Calculated properties

DFT-HSE06 run on CdSiN2 [I-42d, no. 122] finished: calculated smallest direct gap = 3.590 eV
DFT-r2SCAN run on sodium barium silver bromide (NaBa2AgBr6) [R3, no. 146], under 0.5 GPa pressure finished: calculated smallest direct gap = 3.645 eV
MN12-SX run on scandium indium yttrium nitride (Sc2In2YN5) [R-3m, no. 166] finished: calculated smallest direct gap = 2.257 eV
revPBE0 run on ZnGeAs2 [Pna21] finished: calculated smallest direct gap = 1.783 eV; vs observed: ZnGeAs2 (I-42d): band gap 1.16 eV (thermal gap, extrapolated to 0 K, conductivity)
DFT-HSE06 run on MgAg2SiS4 [I-42m], at 4 GPa finished: calculated smallest direct gap = 2.936 eV
DFT-HSE06 run on HfPbGe2O8 [Cmmm] finished: calculated smallest direct gap = 2.526 eV
DFT-HSE06 run on Cs5ClI4 [Immm, no. 71] finished: calculated smallest direct gap = 4.888 eV
B1WC run on cristobalite-type aluminum phosphate [I-4, no. 82] finished: calculated smallest direct gap = 7.507 eV
DFT-HSE06 run on Fr3ScF6 [I4/m], on the lattice of Fr3LuF6 finished: calculated smallest direct gap = 7.677 eV
HISS run on AgCuCdSnSeS3 [P1, no. 1], ε_biax = -1.5% in the (010) plane finished: calculated smallest direct gap = 1.699 eV, energy relative to the unstrained cell = 2.627 meV/atom, mean in-plane stress, positive in tension = -1.190 GPa
DFT (LDA) run on indium aluminum antimonide (In2AlSb3) [I-4m2, no. 119], cell parameters taken from In2GaSb3 (remark: doubtful: a control may not isolate what it is meant to, or may not be quite as described) finished: calculated smallest direct gap = 0.274 eV
HSE12s run on potassium lutetium telluride (KLuTe2) [R-3m, no. 166] finished: calculated smallest direct gap = 3.176 eV
DFT-HSE06 run on black orthorhombic cesium lead iodide finished: calculated smallest direct gap = 3.304 eV
DFT-r2SCAN run on Ga2B4As3Sb3 [P3m1, no. 156], ε_biax = -1% in the (0001) plane finished: calculated smallest direct gap = 0.481 eV
DFT-PBEsol run on m-zirconia finished: calculated smallest direct gap = 3.643 eV; vs observed: smallest direct gap 5.3 eV (monoclinic, electron energy loss spectroscopy)
DD-RSH-CAM run on SnNb2O6 [C2/c], -3.6% uniaxial strain along [100] finished: calculated smallest direct gap = 2.909 eV